Q: What does r2SCAN+rVV10 give for Bi₂IrSe₅ [P1̄]?
A: The E_form is -0.35 eV atom⁻¹.

When PrFeO3 (Pnma) is measured, the formation enthalpy is -1365 kJ/mol (compiled experimental thermochemistry).
Q: What does r2SCAN+U give for praseodymium orthoferrite (PrFeO₃)?
A: The E_form is -2.78 eV atom⁻¹.

Q: What does r2SCAN+rVV10 give for Ag₅BiSeS₃ [P4/mbm]?
A: The E_form is -0.13 eV atom⁻¹.

Task: estimate the r2SCAN result for TiTaS6 [P-1].
Answer: E_form -1.01 eV atom⁻¹

Q: What does r2SCAN+rVV10 give for Rb₂NiCr₂Te₄ [Fmmm]?
A: The E_form is -0.59 eV atom⁻¹.

Task: estimate the r2SCAN result for LaO₂ [Cmcm].
Answer: E_form -2.82 eV atom⁻¹

Q: What does r2SCAN+rVV10 give for SrCaMoTe₄ [P2/m]?
A: The E_form is -1.22 eV atom⁻¹.

Q: What does r2SCAN+U give for Gd2Cr2O7 [I41/a]?
A: The E_form is -2.88 eV atom⁻¹.